Simulation summary

At the r2SCAN level, cubic GeTe (space group Fm-3m) shows a volume of 26.6 Å³ per atom. As measured, it has a volume of 27.27 Å³/atom (diffraction).

At the PW91 level, GePbCSn (space group P3m1) shows a density of states within about 0.2 eV of the Fermi level of 0.308 states/eV per atom.

At the PBE level, SnSiO4 (space group F-43m) (remark: without LO-TO splitting) shows a highest zone-center phonon frequency of 1061 cm⁻¹.

At the PBE level, ZrWCB (space group R3m) shows a lattice constant a of 3.226 Å, a lattice constant c of 16.06 Å, a density of 10.25 g/cm³, a mean distance to the nearest neighbour of 2.255 Å, a shortest distance from W to its first shell of neighbours of 2.220 Å and a longest distance from W to its first shell of neighbours of 2.247 Å.

According to LDA, PbZnS2 (space group P3m1) has a calculated band gap of 0.43 eV.

At the PBEsol level, NbVSe5 (space group Cm) shows a calculated band gap of 0.00 eV.

At the PBE level, LuGaSb (space group Imma) shows a formation energy of -0.35 eV per atom.

According to LDA, NaCl-type RbH has a volume of 24.5 Å³ per atom. Experiment gives RbH (Fm-3m) a volume of 27.35 Å³/atom (298 K, diffraction).

According to vdW-DF, RuCo2PdSi8 (space group P4/mmm) has a calculated band gap of 0.00 eV.

At the PBE level, Cr3Fe3Ge2 (space group P-6m2) shows a lattice constant a of 5.113 Å, a lattice constant c of 4.266 Å, a density of 8.060 g/cm³ and a mean distance to the nearest neighbour of 2.491 Å.

According to HSE06@PBE, GaBP2 (space group P3m1) (uniaxial [0001] strain of +1%) has a calculated band gap of 1.01 eV.

At the PBE+D3(BJ) level, In4SSeTe4 (space group C2/m) (at 4 gigapascals) shows a density of states within about 0.2 eV of the Fermi level of 0.353 states/eV per atom.

At the PBEsol level, Au2SnCO (space group Amm2) shows a formation energy of 0.37 eV per atom.

According to r2SCAN+D3(BJ), InGaSSe (space group R3m) (uniaxial [11-20] strain of +1.5%) has a volume of 25.6 Å³ per atom.

According to PET-OMat-S (machine-learned potential), B2 TiCo (uniaxial [111] strain of -2.25%) has an energy relative to the unstrained cell of 3.897 meV/atom and a uniaxial stress, positive in tension of -4.223 GPa.

According to MACE-MPA-0 (machine-learned potential), θ-Al2Cu (space group I4/mcm) has a volume of 14.9 Å³ per atom. As measured, Al2Cu (I4/mcm) has a volume of 14.96 Å³/atom (diffraction).

According to B3PW91, Cd2AsI (space group P3m1) has a calculated smallest direct gap of 0.834 eV.

At the r2SCAN level, Ag2ClF (space group P4/mmm) shows a calculated smallest direct gap of 2.755 eV.

According to PBEsol, PtPb3S4 (space group Cmmm) has a formation energy of -0.31 eV per atom.

According to r2SCAN, Mg4ZrSnO8 (space group P2/m) ((001) biaxial strain, ε = +1.5%) has an energy relative to the unstrained cell of 4.067 meV/atom and a mean in-plane stress, positive in tension of 4.054 GPa.

According to PBEsol, HfZr2SnO8 (space group Pmm2) has a mean electron effective mass of 0.45 electron masses.

According to PBEsol, CrFeB8 (space group P2/m) has a shortest distance from Cr to its first shell of neighbours of 2.019 Å and a longest distance from Cr to its first shell of neighbours of 2.233 Å.

According to PBEsol, anti-ThCr2Si2-type Er2BiO2 (space group I4/mmm) (at 12 GPa) has a net magnetic moment of 1.15 μB per atom.

According to LDA, NbMo (space group Cmmm) (strained +0.75% in shear between [010] and [100]) has a density of states within about 0.2 eV of the Fermi level of 0.589 states/eV per atom, a mean Fermi velocity of 8.158 10⁵ m/s, an energy relative to the unstrained cell of 0.171 meV/atom and a shear stress of 0.454 GPa.